Q: What does PBE+D3(BJ) give for CsBiF6 (cesium hexafluorobismuthate) (space group R-3, no. 148) (+5.4% [1-100]/[0001] shear strain) (remark: doubtful: the cell may not be fully relaxed)?
A: The calculated bandgap is 3.01 eV.

Q: What does PBEsol give for GaBPSb (space group R3m, no. 160)?
A: The calculated bandgap is 0.00 eV.

Task: estimate the HSE06@PBE result for Li2O (space group Fm-3m) (+1.6% biaxial strain in the (111) plane).
Answer: calculated bandgap 6.58 eV
When unstrained Li2O (Fm-3m) is measured, the band gap is 8.0 eV.

Q: What does PBE give for In2GaAlP4 (space group R3m, no. 160) (+2.4% axial strain along [11-20] at fixed cross-section)?
A: The calculated bandgap is 0.65 eV.
Experiment gives unstrained Al0.25Ga0.25In0.5P (alloy, F-43m) a band gap of 2.25 eV (disordered alloy, at direct-indirect crossover composition).

Task: estimate the r²SCAN result for a two-dimensional (2D) nanosheet of SnBrI (with the lattice vectors of PbBrI).
Answer: calculated bandgap 2.41 eV

Q: What does HSEsol give for Mo4Se7Te (space group Pm, no. 6) (biaxial ε_∥ = +1.5%, (001) plane)?
A: The calculated bandgap is 1.06 eV.

Task: estimate the HSE06@PBE result for ZnSiAs2 (space group I-42d) (on the lattice of CdSiAs2).
Answer: calculated bandgap 1.00 eV
Experimentally, unstrained ZnSiAs2 (chalcopyrite, I-42d) has a band gap of 1.74 eV (298 K, pseudodirect).

Task: estimate the HSE06@PBE result for B2NP (space group Cmm2, no. 35).
Answer: calculated bandgap 1.16 eV

Task: estimate the PBE result for AuCuSn2 (space group P-3m1, no. 164) (+1.5% [1-100] uniaxial strain).
Answer: calculated bandgap 0.00 eV

Q: What does HSE06@PBE give for BaPbO3 (space group Imma) (+0.8% biaxial strain in the (001) plane) (remark: doubtful: the step to a band edge, which was taken from another method's bands, may not hold here)?
A: The calculated bandgap is 0.36 eV.

Q: What does r²SCAN give for Na4LiF5 (space group I4/mmm) (+1% biaxial strain in the (001) plane)?
A: The calculated bandgap is 7.23 eV.

Q: What does PBE0@PBE give for K2PtSeS (space group Pmmm, no. 47) ((001) in-plane biaxial strain of -2.4%, no out-of-plane cell relaxation)?
A: The calculated bandgap is 2.79 eV.

Q: What does GW (G₀W₀@PBE) give for Ge4SSe2Te (space group Pm, no. 6) (biaxial ε_∥ = -1%, (001) plane)?
A: The calculated bandgap is 0.64 eV.

Task: estimate the HSE06 result for marcasite FeS2 (space group Pnnm).
Answer: calculated bandgap 2.31 eV

Task: estimate the PBEsol result for CoNiGeSi (space group P21, no. 4) (biaxial ε_∥ = -1%, (001) plane).
Answer: calculated bandgap 0.00 eV

Task: estimate the HSE06@PBE result for otavite (CdCO3) (space group R-3c).
Answer: calculated bandgap 4.38 eV

Q: What does LDA give for SiCO4 (space group C2221, no. 20)?
A: The calculated bandgap is 6.40 eV.

Task: estimate the HSE06@PBE result for HfZrGe2O8 (space group I-4) (-0.5% uniaxial strain along [110]).
Answer: calculated bandgap 5.90 eV

Q: What does PBE give for HfWZrC3 (space group P-3m1, no. 164) (at a pressure of 15 GPa)?
A: The calculated bandgap is 0.00 eV.

Task: estimate the vdW-DF-cx result for Cu4AuAgSn4 (space group Pm, no. 6) (with the lattice vectors of Pd4AuAgSn4).
Answer: calculated bandgap 0.00 eV

Q: What does HSE06@PBE give for Cd4Pb2SeS5 (space group P3m1, no. 156) (with the lattice vectors of Cd4Hg2SeS5)?
A: The calculated bandgap is 1.42 eV.

Q: What does r²SCAN give for GeSi5N8 (space group I-4, no. 82) (biaxial ε_∥ = -2%, (110) plane)?
A: The calculated bandgap is 4.28 eV.

Q: What does AM05 give for β-quartz silica (+0.5% [1-100] uniaxial strain)?
A: The calculated bandgap is 5.69 eV.
When unstrained SiO2 (phase not stated) is measured, the band gap is 8.8 eV (approximate value).

Q: What does TPSS give for In5BN4P2 (space group P3m1, no. 156) (biaxial ε_∥ = -1%, (0001) plane)?
A: The calculated bandgap is 0.00 eV.